Q: What does DFT-PBE give for tetragonal Ga₃P₂Sb in I4̄m2, tetragonal?
A: The B_0 is 65 GPa.

Task: estimate the SevenNet-l3i5 (machine-learned potential) result for monoclinic In₂GaPAs₂ in Cm, monoclinic (under biaxial strain of -2% in the (001) plane) (remark: without LO-TO splitting).
Answer: highest-frequency Γ mode without LO–TO splitting 340 cm-1

Task: estimate the MACE-MPA-0 (machine-learned potential) result for Fe2CoNiB4 in Pm (+2% biaxial strain in the (010) plane).
Answer: atomic volume 8.0 Å³/atom

Q: What does r2SCAN+D3(BJ)-ATM give for orthorhombic HfSnO₄ in Pmma, orthorhombic (under biaxial strain of -3% in the (100) plane)?
A: The CBM effective mass is 0.74 m₀.

Task: estimate the AM05 result for tetragonal Fe₅B₂Si in I4/mcm, tetragonal.
Answer: electronic density of states near the Fermi level (within about 0.4 eV) 0.869 states/eV per atom, spin polarization P close to the Fermi level -40.93 % and maximum site-projected spin moment 2.039 μB

Task: estimate the Tersoff (force field) result for orthorhombic GeSi₂ in Imma, orthorhombic (at 3 GPa) (remark: without LO-TO splitting).
Answer: highest-frequency Γ mode without LO–TO splitting 554 cm-1

Q: What does DFT-r2SCAN give for hexagonal NbCrN₂ in P6̄m2, hexagonal?
A: The atomic volume is 9.6 Å³/atom.

Q: What does DFT-PBEsol give for tetragonal GeSiS₄ in I4̄, tetragonal (remark: doubtful)?
A: The harmonic mean of the directional hole effective masses is 1.105 m₀.

Task: estimate the LAK result for rhombohedral Sb₁₀Te₃ in R3̄m, rhombohedral (under biaxial strain of -1.5% in the (0001) plane).
Answer: electronic density of states near the Fermi level (within about 0.4 eV) 0.191 states/eV per atom

Q: What does DFT-r2SCAN give for orthorhombic WMoO₆ in Cmmm, orthorhombic (remark: doubtful)?
A: The harmonic mean of the directional hole effective masses is 1.905 m₀.

Q: What does DFT (LDA) give for trigonal Sn₂ZrTe₃S₂Se in P3m1, trigonal?
A: The atomic volume is 26.1 Å³/atom.

Task: estimate the DFT-PBEsol result for trigonal Cu₂AsCl in P3m1, trigonal (under biaxial strain of +2% in the (0001) plane).
Answer: a-axis length 3.387 Å, unit-cell edge length c 6.827 Å, density 5.814 g/cm^3, average distance from each atom to its closest neighbor 2.357 Å, shortest bond length from Cl to its first coordination sphere 2.249 Å and maximum first-shell Cl–neighbour separation r_max 2.478 Å

Task: estimate the HSE06@PBE result for orthorhombic ZnPbZr₂S₆ in Pmm2, orthorhombic.
Answer: calculated minimum vertical band gap 2.842 eV

Q: What does WC give for tetragonal TlScF₄ in P4/mmm, tetragonal (uniaxial [001] strain of +3%, laterally clamped)?
A: The calculated minimum vertical band gap is 4.422 eV.

Experimentally, FePt2Ni (P4/mmm) has a = 3.871, c = 3.635 Å (ferronickelplatinum) and a density of 15.39 g/cm³ (ferronickelplatinum, calculated from X-ray cell).
Task: estimate the DFT (LDA) result for FePt2Ni in P4/mmm (remark: not the ground state).
Answer: a-axis length 3.788 Å, unit-cell edge length c 3.591 Å, density 16.27 g/cm^3 and average distance from each atom to its closest neighbor 2.609 Å

Q: What does DFT-PBE give for tetragonal Ge₃SSe₂ in I4/mmm, tetragonal?
A: The Voigt–Reuss–Hill shear modulus is 37.62 GPa, the Young's modulus E in the Hill approximation is 93.13 GPa, the elastic stiffness constant C11 is 117.3 GPa, the elastic stiffness constant C12 is 52.36 GPa, the elastic stiffness constant C13 is 9.07 GPa and the elastic stiffness constant C33 is 157.6 GPa.

Task: estimate the SevenNet-l3i5 (machine-learned potential) result for cubic ScRh₃C in Pm3̄m, cubic.
Answer: atomic volume 13.8 Å³/atom

Task: estimate the LDA (VWN) result for monoclinic Co₃Fe₂ in C2/m, monoclinic.
Answer: calculated electronic band gap 0.00 eV

Q: What does PET-MAD-S 1.6 (machine-learned potential) give for orthorhombic TaNbAsP in Imm2, orthorhombic (under biaxial strain of -1% in the (001) plane)?
A: The atomic volume is 16.5 Å³/atom.

Task: estimate the DFT-r2SCAN result for In2O3 in Pbcn.
Answer: energy relative to the Pnma phase -185.8 meV atom⁻¹

Task: estimate the DFT-PBEsol result for a sheet of TiVSe2Te2 (-1% biaxial strain in its plane).
Answer: average distance from each atom to its closest neighbor 2.551 Å, thickness t measured between outermost atomic centres 3.355 Å, shortest bond length from Ti to its first coordination sphere 2.484 Å and maximum first-shell Ti–neighbour separation r_max 2.760 Å

Task: estimate the DFT-r2SCAN result for Y2Mg3Zn5 in Amm2.
Answer: density 4.712 g/cm^3, average distance from each atom to its closest neighbor 2.669 Å, a-axis length 5.973 Å, unit-cell parameter b 6.505 Å, unit-cell edge length c 10.48 Å and mean distance between the Zn site and its first-shell neighbors 2.677 Å

Measurements on LaSF (P4/nmm) find a band gap of 2.71 eV (powder, diffuse reflectance).
Task: estimate the DFT-HSE06 result for LaSF in P4/nmm.
Answer: calculated electronic band gap 2.32 eV

Task: estimate the DFT-PBEsol result for hexagonal LaAl₃C₃ in P6₃/mmc, hexagonal (at 6 GPa).
Answer: electronic density of states near the Fermi level (within about 0.4 eV) 0.198 states/eV per atom